Simulation summary

Compound	Symmetry	Method	Result	experiment
rock-salt ytterbium monotelluride	-	vdW-DF-cx	unit cell dimension a 6.184 Å	a = 6.34 Å (NaCl type)
RbSc(SeO3)2	P63mc	HSEsol	unit cell dimension a 5.571 Å; unit-cell parameter c 12.189 Å	a = 5.593, c = 12.233 Å (298 K, diffraction)